When CdZn4SSe4 (space group R3m) is calculated with PBE, the Debye temperature from elastic constants is 234.1 K.
We ran HSE03 on LuInGa2O6 (space group R3) (at the lattice parameters of ScInGa2O6) and found that its theoretical minimum direct band gap is 4.016 eV.
When polar orthorhombic ZrO2 ((001) biaxial strain, ε_∥ = +1%, ε_⊥ = 0) is calculated with PET-OMAD-S (machine-learned potential) (remark: without LO-TO splitting), the maximum zone-center phonon frequency (no LO-TO splitting) is 688 1/cm. When unstrained ZrO2 (monoclinic, P21/c) is measured, the highest zone-centre phonon is 757 cm⁻¹ (highest Raman-active mode, Raman spectroscopy).
We ran EAM (force field) on Fe3Co2Pd (space group P-3m1) (remark: without LO-TO splitting) and found that its maximum zone-center phonon frequency (no LO-TO splitting) is 287 1/cm.
When Ga5BAs6 (space group P3m1) is calculated with PBEsol, the bulk modulus B is 76 GPa.
When Sb2WO6 (space group Aea2) (ε_biax = +1% in the (010) plane) is calculated with PBEsol, the atomic volume is 13.6 Å³ per atom. In the lab, unstrained Sb2WO6 (P-1) shows a volume of 14.04 Å³/atom (295 K, diffraction).
When Gd5Fe2B6 (space group R-3m) is calculated with PBE+U, the total magnetic moment per atom is 2.71 μB/atom.
When Hf2TiCN2 (space group P3m1) is calculated with PBE, the atomic volume is 11.3 Å³ per atom.
We ran LDA on rocksalt ScN (space group Fm-3m) and found that its longitudinal sound velocity v_l (polycrystalline) is 9.976 km s⁻¹, its transverse sound velocity v_t of the polycrystalline aggregate is 6.171 km s⁻¹ and its Debye temperature from elastic constants is 914.6 K. In the lab, it shows a Debye temperature of 721 K.
When NbMoAl10 (space group R-3) is calculated with PBEsol, the atomic volume is 15.6 Å³ per atom.
When L12 NiPt3 (space group Pm-3m) is calculated with r2SCAN, the near-Fermi-level density of states (DOS, window half-width ≈ 0.2 eV) is 1.329 states/eV per atom, the spin polarization ratio near the Fermi energy is -46.24 % and the largest single-site spin moment (m_max) is 1.019 Bohr magnetons.
When anatase TiO2 is calculated with AM05, the theoretical minimum direct band gap is 2.401 eV. As measured, it has a smallest direct gap of 3.5 eV (anatase).
When a sheet of GeBiSbTe4 is calculated with r2SCAN, the theoretical minimum direct band gap is 0.676 eV.
When SnGeO4 (space group Pnc2) (+3% biaxial strain in the (001) plane) is calculated with PBE0@PBE, the theoretical minimum direct band gap is 3.215 eV.
We ran optB88-vdW on Ga2TeSe (space group Cm) and found that its enthalpy of formation is -0.49 eV per atom.
We ran PBE on Cd3InGaO6 (space group R3m) (remark: doubtful: it includes the strain energy of another functional's geometry) and found that its enthalpy of formation is -1.20 eV per atom.